{"compound": "cubic Ag2S", "space_group": "Pn-3m", "method": "PET-MAD-S 1.6 (machine-learned potential)", "remark": "without LO-TO splitting", "ω_max(Γ) [cm⁻¹]": 351}
{"compound": "Ga3AlN2As2", "space_group": "Cmm2", "system": "+1% biaxial strain in the (001) plane", "method": "DFT (PBEsol)", "a-axis lattice constant [angstrom]": 7.185, "unit-cell parameter b [angstrom]": 7.261, "lattice parameter c [angstrom]": 5.013, "ρ [g/cm3]": 5.258, "average nearest-neighbor distance [angstrom]": 2.107, "shortest Ga–neighbor distance in the first coordination shell [angstrom]": 2.076}
{"compound": "monoclinic InCu7O4", "space_group": "P2/m", "system": "under uniaxial strain of +1.5% in the [001] direction", "method": "DFT (PBE)", "maximum distance from In to its first-shell neighbors [angstrom]": 2.499, "strain averaged over the two transverse directions [%]": -0.754}
{"compound": "InAs", "system": "-1% (001) biaxial strain", "method": "GFN1-xTB (tight binding)", "strain energy [meV atom⁻¹]": 0.748, "average in-plane stress (tensile positive) [GPa]": -0.452}
{"compound": "Na6S5O", "space_group": "P31m", "system": "+3.6% biaxial strain in the (0001) plane", "method": "PBE+D3(BJ)", "remark": "doubtful", "reciprocal of the direction-averaged inverse hole effective mass [m0]": 2.505}
{"compound": "Ba2CuMoSe6", "space_group": "I4/m", "method": "AM05", "remark": "doubtful: the average over energy may be far from the value at the Fermi level itself, and can even change the other way", "average DOS within approximately ±0.2 eV of the Fermi level [states/eV per atom]": 0.464}
{"compound": "InGaN2", "space_group": "P3m1", "system": "-1% uniaxial strain along [0001]", "method": "HSE06@PBE", "theoretical band gap Eg [eV]": 1.34, "observed": "In0.5Ga0.5N (alloy, wurtzite, P63mc): band gap = 1.75 eV (film, 295 K, optical absorption)"}
{"compound": "orthorhombic Nb2CN", "space_group": "Pmmm", "method": "DFT (PBE)", "average DOS within approximately ±0.4 eV of the Fermi level [states/eV per atom]": 0.426}